DFT results

We ran DFT-PBEsol on SrPbNb2O6 (space group P4/mmm) (remark: without LO-TO splitting) and found that its highest-frequency Γ mode without LO–TO splitting is 638 cm-1. We ran rigid-ion Morse (force field) on Ca2ZrTiO6 (space group I4/m) (remark: without LO-TO splitting) and found that its highest-frequency Γ mode without LO–TO splitting is 934 cm-1. We ran Tersoff (force field) on germanium (Ge) (space group Cmcm) (remark: without LO-TO splitting) and found that its highest-frequency Γ mode without LO–TO splitting is 319 cm-1. Experiment gives Ge (diamond, Fd-3m) a highest zone-centre phonon of 300.7 cm⁻¹ (single crystal, 298 K, Raman scattering). We ran MACE-MPA-0 (machine-learned potential) on CsBiNb2O7 (space group P4/mmm) (remark: without LO-TO splitting) and found that its highest-frequency Γ mode without LO–TO splitting is 874 cm-1. When HfWCSi (space group R3m) is calculated with PET-MAD-S 1.6 (machine-learned potential) (remark: without LO-TO splitting), the highest-frequency Γ mode without LO–TO splitting is 626 cm-1. When Ga3PSb2 (space group Imm2) is calculated with DFT-r2SCAN (remark: without LO-TO splitting), the highest-frequency Γ mode without LO–TO splitting is 350 cm-1. When WNbRh3Al7 (space group P312) is calculated with PET-OMAD-S (machine-learned potential) (remark: without LO-TO splitting), the highest-frequency Γ mode without LO–TO splitting is 378 cm-1. We ran SevenNet-0 (machine-learned potential) on LiMn2Se4 (space group Fd-3m) (remark: without LO-TO splitting) and found that its highest-frequency Γ mode without LO–TO splitting is 275 cm-1. We ran DFT (LDA) on SiGe (space group R-3m) (-1.5% biaxial strain parallel to (11-20)) (remark: without LO-TO splitting) and found that its highest-frequency Γ mode without LO–TO splitting is 496 cm-1. In the lab, Si0.5Ge0.5 (diamond-type random alloy, Fd-3m) shows a highest zone-centre phonon of 490 cm⁻¹ (film, 300 K, Raman scattering). When half-Heusler lithium zinc arsenide is calculated with DFT (LDA) (remark: without LO-TO splitting), the highest-frequency Γ mode without LO–TO splitting is 339 cm-1. We ran SevenNet-l3i5 (machine-learned potential) on alpha-manganese(II) sulfide (space group Fm-3m) (at p = 12 GPa) (remark: not the ground state; without LO-TO splitting) and found that its highest-frequency Γ mode without LO–TO splitting is 190 cm-1. As measured, MnS (rock salt, Fm-3m) at ambient pressure has a highest zone-centre phonon of 185 cm⁻¹ (infrared reflectance). When MgI2 (space group R-3m) (+3% biaxial strain in the (0001) plane) is calculated with PBE+D3(BJ) (remark: without LO-TO splitting), the highest-frequency Γ mode without LO–TO splitting is 247 cm-1. We ran PET-MAD-S 1.6 (machine-learned potential) on potassium yttrium tetrafluoride (KYF4) (space group R-3m) (remark: without LO-TO splitting) and found that its highest-frequency Γ mode without LO–TO splitting is 453 cm-1. We ran SevenNet-l3i5 (machine-learned potential) on Au4Ag5Sn3 (space group P3m1) (remark: without LO-TO splitting) and found that its highest-frequency Γ mode without LO–TO splitting is 120 cm-1. We ran PET-OMat-S (machine-learned potential) on Zr2Si3C5 (space group P3m1) (remark: without LO-TO splitting) and found that its highest-frequency Γ mode without LO–TO splitting is 850 cm-1. We ran PET-OMat-S (machine-learned potential) on CuZn2ScSe4 (space group I-42m) (remark: without LO-TO splitting) and found that its highest-frequency Γ mode without LO–TO splitting is 272 cm-1.